Simulation summary

We ran optB86b-vdW on Pb<sub>2</sub>S<sub>3</sub> (space group C2/m) and found that its volume per atom is 27 Å³ per atom.

We ran r²SCAN+rVV10 on Ti2O3(TeO3) (space group P21/c) and found that its volume per atom is 12 Å³ per atom.

When Rb<sub>3</sub>LiAg<sub>2</sub>Si<sub>3</sub>Te<sub>9</sub> (space group P2<sub>1</sub>3) is calculated with r²SCAN+rVV10, the volume per atom is 37 Å³ per atom.

We ran r²SCAN+rVV10 on Na<sub>3</sub>TlF<sub>6</sub> (space group P31c) and found that its volume per atom is 14 Å³ per atom.

When Bi2PTe3I2Br (space group Cm) is calculated with rev-vdW-DF2, the volume per atom is 35 Å³ per atom.

When InGa<sub>7</sub>N<sub>8</sub> (space group P3m1) is calculated with DFT-HSE06, the volume per atom is 12 Å³ per atom.

We ran DFT-r2SCAN on MgBe2Ta6O11 (space group P-3m1) and found that its volume per atom is 11 Å³ per atom.

We ran r²SCAN+U on YTiO3 (space group Pca21) and found that its volume per atom is 13 Å³ per atom. When YTiO3 (Pnma) is measured, the volume is 11.47 Å³/atom (127 K, diffraction).

We ran r²SCAN+rVV10 on Cu3Cd6In3Sn2S14 (space group P1) and found that its volume per atom is 23 Å³ per atom.

When Ca<sub>4</sub>BiSb<sub>3</sub> (space group Pm-3m) is calculated with DFT-r2SCAN, the volume per atom is 33 Å³ per atom.

When MnFeAl<sub>4</sub>N<sub>6</sub> (space group R3m) is calculated with DFT-r2SCAN, the volume per atom is 11 Å³ per atom.

We ran DFT-r2SCAN on ZnAl<sub>2</sub>Si<sub>4</sub>P<sub>2</sub>S (space group R3m) and found that its volume per atom is 20 Å³ per atom.